First-principles data

formula & space group & observed & method & remark & result \\
\hline
Sc₂BN₃ & C2/m & - & r2SCAN & - & density of states within about 0.4 eV of the Fermi energy 0.128 states/eV per atom \\
Mo₂GeSi₃ & P4/mmm & - & LDA (VWN) & - & density of states within about 0.4 eV of the Fermi energy 0.159 states/eV per atom \\
PtNi2Si & I4/mcm & - & optB86b-vdW & - & density of states within about 0.4 eV of the Fermi energy 0.559 states/eV per atom \\
CrN & I4/mmm & CrN (orthorhombic antiferromagnetic, Pnma): ordered moment 2.36 μB (for Cr, neutron diffraction) & AM05 & - & density of states within about 0.4 eV of the Fermi energy 0.831 states/eV per atom; largest single-site spin moment (m_max) 2.067 μB \\
Cu₂Al₃ & P3̄m1 & - & WC & - & density of states within about 0.4 eV of the Fermi energy 0.257 states/eV per atom \\
LaBiRuAlO₆ & R3 & - & LDA & - & density of states within about 0.4 eV of the Fermi energy 0.448 states/eV per atom; spin polarization P close to the Fermi level -42.99 %; largest single-site spin moment (m_max) 0.699 μB \\
Mo₅W & Cmmm & - & r2SCAN & - & density of states within about 0.4 eV of the Fermi energy 0.556 states/eV per atom; maximum phonon frequency at Γ (simulation cell) 255.3 cm-1 \\
Mg2LaYZn4In2 & C222 & - & rev-vdW-DF2 & - & density of states within about 0.4 eV of the Fermi energy 0.538 states/eV per atom; ΔE_mix vs. I4̄m2 MgLaZn₂In and I4̄m2 MgYZn₂In 2.410 meV per atom \\
MgSc₃Fe₂ & P4/mmm & - & r2SCAN & doubtful: two programs disagree under PBEsol & density of states within about 0.4 eV of the Fermi energy 0.882 states/eV per atom \\
black P & Cmce & - & LDA & - & density of states within about 0.4 eV of the Fermi energy 0.086 states/eV per atom \\
Ru2B & Pnnm & - & r2SCAN & - & density of states within about 0.4 eV of the Fermi energy 0.867 states/eV per atom; maximum phonon frequency at Γ (simulation cell) 660.5 cm-1 \\
WC-type ZrSe & P6̄m2 & - & GFN1-xTB (tight binding) & - & density of states within about 0.4 eV of the Fermi energy 2.943 states/eV per atom \\